DFT results

CoPd3Ge2Si2 [Pm] was studied in RPBE, where its density of states within about 0.4 eV of the Fermi energy equals 0.323 states/eV per atom.
Within PBE+D4, the (11-20) surface of LiAgF2 [P63/mmc] (7.3 Å film) (remark: doubtful: it includes the strain energy of another functional's geometry) is found to have a specific surface energy of 0.7 J m⁻².
tetragonal scheelite BiVO4 (001) (5.8-Å-thick slab) was studied in HSE03, where its conduction band minimum below the vacuum level equals 4.3 eV.
The (001) surface of Mg2Cd [Cmcm] (5.0 Å film) was studied in PBE, where its density of states within about 0.2 eV of the Fermi energy equals 0.409 states/eV per atom.
Neutral antisite Al on the Ga sublattice (site 2 of 2) in Ga2AlN3 [Cmc21] (supercell size: 24 atoms) was studied in PBEsol, where its avg. 1NN radial relaxation around the defect (+ outward, − inward) equals -0.042 Å and its largest displacement magnitude among host-lattice atoms equals 0.048 Å.
Fe3Co2NiSn6 [Cmmm] was studied in PBE, where its density equals 8.231 g cm⁻³, its average nearest-neighbour interatomic distance equals 2.631 Å, its lattice parameter a equals 5.337 Å, its unit cell dimension b equals 9.106 Å, its length of lattice vector c equals 8.770 Å and its mean nearest-neighbour (NN) distance of cobalt for a coordination number of 10 equals 2.639 Å.
Cd3Ag2Hg10Te15 [C2] (middle pair) was studied in r²SCAN, where its lattice parameter a equals 6.563 Å, its unit cell dimension b equals 32.89 Å, its length of lattice vector c equals 10.16 Å and its closest separation of the Ag atom pair equals 6.535 Å.
Within HSE06, the (110) surface of zinc-blende AlP [F-43m] (3.9 Å film) is found to have a computed minimum direct energy gap of 3.214 eV. Experimentally, bulk AlP (zincblende, F-43m) has a smallest direct gap of 3.62 eV (298 K).
Within PBE+rVV10L, the (010) surface plane of scotlandite (PbSO3) (5.4-Å-thick slab) is found to have an E_vac − E_VBM of 6.2 eV.
Within PBEsol, a substitutional B impurity at the C site (next to 1 Nb, 3 Ta and 2 Ti) in TiTa2NbC4 [P2/m] (doped with 25% boron) is found to have a lattice parameter a of 5.439 Å, a unit cell dimension b of 3.141 Å, a length of lattice vector c of 5.442 Å, a mean distance between the dopant and its 6 nearest neighbours of 2.239 Å and a volumetric strain based on volume per atom of 2.087 %.
A neutral Y vacancy defect in YScInN3 [P3m1] (supercell size: 24 atoms) was studied in AM05 (remark: doubtful), where its total spin magnetic moment of the cell equals 0.309 μ_B and its maximum site-projected spin moment equals 0.086 μ_B.
rutile GeO2 [P42/mnm] was studied in HSE06@PBE, where its computed energy gap equals 3.3 eV. As measured, GeO2 (P42/mnm) has a band gap of 4.68 eV (rutile, 10 K, optical absorption).
Within PBEsol, a neutral H interstitial in KNbO3 [Amm2] (30-atom cell, from the pure elements) (remark: doubtful: it relaxed to a cell whose proportions differ from the given one's by over 8%) is found to have a defect formation enthalpy ΔHf of 0.3 eV.
CoPtGeSi (100) [Pmn21] (5.2-Å-thick slab) was studied in PBE, where its density of states within about 0.2 eV of the Fermi energy equals 0.573 states/eV per atom.
A substitutional P impurity at the C site (site 3 of 4) in Si2CGe [P3m1] (1 of 12 replaced) was studied in rev-vdW-DF2, where its density of states within about 0.4 eV of the Fermi energy equals 0.190 states/eV per atom.
Within PBEsol+D3(BJ), NaBiF4 (11-20) [R-3m] (8.2-Å-thick slab) is found to have an E_vac − E_VBM of 6.4 eV.